Computed values

Compound  Symmetry  System  Theory  Remark  Result  measured
As2Sb2SeTe5  Cm, no. 8  -  DFT-PBE  -  theoretical widest gap near the Fermi level 0.343 eV; theoretical gap between filled and empty levels 0.343 eV  -
Mg4ZnO5  Immm, no. 71  Cd-for-Zn substitution (Cd(Zn)), site fraction 1/5  DFT-PBEsol  -  theoretical widest gap near the Fermi level 2.965 eV; theoretical gap between filled and empty levels 2.965 eV  -
barium zirconate (BaZrO3)  Cmmm, no. 65  neutral vacancy on the O sublattice (V(O)) (site 2 of 2), 30-atom supercell at +1.2% (110) epitaxial strain  DFT-PBE  -  theoretical widest gap near the Fermi level 2.520 eV; theoretical gap between filled and empty levels 0.000 eV  undoped BaZrO3 (cubic perovskite, Pm-3m): band gap 5.3 eV
ScAlN2  R-3m, no. 166  Si-for-Al substitution (Si(Al)), site fraction 1/8  DFT-r2SCAN  -  theoretical widest gap near the Fermi level 0.829 eV; theoretical gap between filled and empty levels 0.000 eV  -
NbMoReS6  -  sheet  DFT-PBE  -  theoretical widest gap near the Fermi level 1.129 eV; theoretical gap between filled and empty levels 1.129 eV  -
SnSi4Ge5  Cm, no. 8  neutral Si antisite on the Ge site (Si(Ge)) (site 4 of 5), 30-atom supercell  HSE06@PBE  -  theoretical widest gap near the Fermi level 0.851 eV; theoretical gap between filled and empty levels 0.851 eV  -
GaAlO3  R3c, no. 161  neutral Ga antisite on the Al site (Ga(Al)), 40-atom supercell  PBE0  -  theoretical widest gap near the Fermi level 6.457 eV; theoretical gap between filled and empty levels 6.457 eV  GaAlO3 (alloy, R-3c): band gap 6.45 eV (film, XPS energy-loss onset)
HfZrTi2O8  C222, no. 21  neutral vacancy on the Ti sublattice (V(Ti)), 36-atom supercell  DFT-HSE06  doubtful  theoretical widest gap near the Fermi level 2.609 eV  -